First-principles data

HfSn3S6Se2 (space group C2/m)
functional: PET-OMat-S (machine-learned potential)
bulk modulus: 35 GPa

hcp Au
functional: PET-OMAD-S (machine-learned potential)
bulk modulus: 161 GPa
observed: Au (fcc, Fm-3m): bulk modulus = 180 GPa

Sn4Ca4Sr3Ba (space group Pm)
functional: PBEsol
bulk modulus: 31 GPa

Ni3Pd3GeSi2 (space group P-6)
functional: PBEsol
bulk modulus: 202 GPa

Pt3TiZr2GeSi2 (space group Imm2)
functional: PET-OMat-S (machine-learned potential)
bulk modulus: 153 GPa

Sc2TeS (space group P63/mmc)
functional: PBEsol
bulk modulus: 90 GPa

Au3ZnY2Mg2 (space group I4mm)
functional: HSE06
bulk modulus: 72 GPa

PbCu5 (space group R32)
functional: SevenNet-0 (machine-learned potential)
bulk modulus: 104 GPa

Hg4SnGe3S4 (space group P3m1)
functional: PET-OMAD-S (machine-learned potential)
remark: doubtful: it relaxed to a cell whose proportions differ from the given one's by over 8%
bulk modulus: 29 GPa

Ti2TaZrSi4 (space group Pm)
functional: PET-OMAD-S (machine-learned potential)
bulk modulus: 154 GPa

ScMg4Sr (space group F-43m)
functional: PET-OMat-S (machine-learned potential)
bulk modulus: 33 GPa

Ga2Cu2ZrLa (space group P-6m2)
functional: PET-MAD-S 1.6 (machine-learned potential)
bulk modulus: 84 GPa

Sr2BaS3 (space group Immm)
functional: PBEsol
bulk modulus: 41 GPa

KGaSnSeS3 (space group P1)
functional: PBEsol
bulk modulus: 16 GPa

Ca3ZnAl3Sn2 (space group P-62m)
functional: PBEsol
bulk modulus: 55 GPa

Zr5Al (space group Cmmm)
functional: PBEsol
bulk modulus: 102 GPa

α-SnS, at a pressure of 1.5 GPa
functional: PBEsol
bulk modulus: 48 GPa
observed: SnS (Pnma): bulk modulus = 36.6 GPa (synchrotron powder XRD under pressure)

HfSi3C4 (space group P-4m2)
functional: GFN1-xTB (tight binding)
remark: doubtful: the cell is unstable against strain in DFT
bulk modulus: 167 GPa

In2ScYN4 (space group I-4m2)
functional: PBEsol
bulk modulus: 179 GPa

SrS3 (space group P-421m)
functional: BEEF-vdW
bulk modulus: 35 GPa

Mo2Nb (space group Cmme)
functional: PBEsol
bulk modulus: 244 GPa

Sc4CaSrO8 (space group F-43m)
functional: rigid-ion Morse (force field)
bulk modulus: 139 GPa

Ti3WC4 (space group Pmm2)
functional: MACE-MPA-0 (machine-learned potential)
bulk modulus: 282 GPa

Sn2InFe3 (space group P6/mmm)
functional: PBEsol
remark: not the ground state
bulk modulus: 118 GPa